Computed values

As measured, BiS2 (C2/m) has an optical gap of 1.1 eV (at an unstated temperature, by UV-Vis-NIR spectroscopy). Within rev-vdW-DF2, BiS2 (bismuth disulfide) [C2/m, #12] is found to have a computed band gap of 0.97 eV.
TaVCuPtPd12 [Immm, #71] was studied in PBEsol, where its computed band gap equals 0.00 eV.
The neutral point defect N_i in HfPt6Ga [P4/mmm, #123] (32-atom supercell, elemental reference states) was studied in r²SCAN, where its formation energy equals 2.76 eV.
The (010) face of NbCoAs [Pnma, #62] (thickness t = 5.6 Å) was studied in r²SCAN, where its density of states within about 0.2 eV of the Fermi level equals 0.872 states/eV per atom.
Within r²SCAN, the (11-20) face of TiCuAl2 [R-3m, #166] (thickness t = 7.1 Å) is found to have a work function of 3.96 eV.
The (110) face of TiNbPdZn [P4mm, #99] (thickness t = 7.9 Å) was studied in MVS, where its density of states within about 0.2 eV of the Fermi level equals 0.717 states/eV per atom.
The (10-10) surface of NbPdSi [P-62m] (14.8 Å film) was studied in PBEsol, where its surface energy equals 2.29 J/m2.
HfNb2C3 [P-3m1, #164] was studied in HISS, where its density of states within about 0.4 eV of the Fermi level equals 0.224 states/eV per atom.
The (110) face of AuAg4 [I4/m, #87] (thickness t = 13.6 Å) was studied in r²SCAN, where its work function equals 4.09 eV.
Within EAM (force field), CoPtCu3 [Cm] is found to have a shear modulus (Hill average) of 46.41 GPa, a Young's modulus (Hill average) of 125.8 GPa, a Poisson's ratio (Hill average) of 0.355, a longitudinal speed of sound in a polycrystal of 4.117 km/s, a transverse speed of sound in a polycrystal of 1.951 km/s and an elastic Debye temperature of 284.6 K.
Within PBEsol, the (101) face of Pd5Ni [P4/mmm, #123] (thickness t = 7.9 Å) is found to have a surface energy of 2.04 J/m2.
Within PBEsol, Ag7AuSn [Imm2, #44] is found to have a density of states within about 0.4 eV of the Fermi level of 0.269 states/eV per atom, a highest zone-centre vibration of the computed cell of 148.6 cm⁻¹ and an energy of mixing from Au8Sn and Ag8Sn in the I4/mmm structure of -18.18 meV/atom.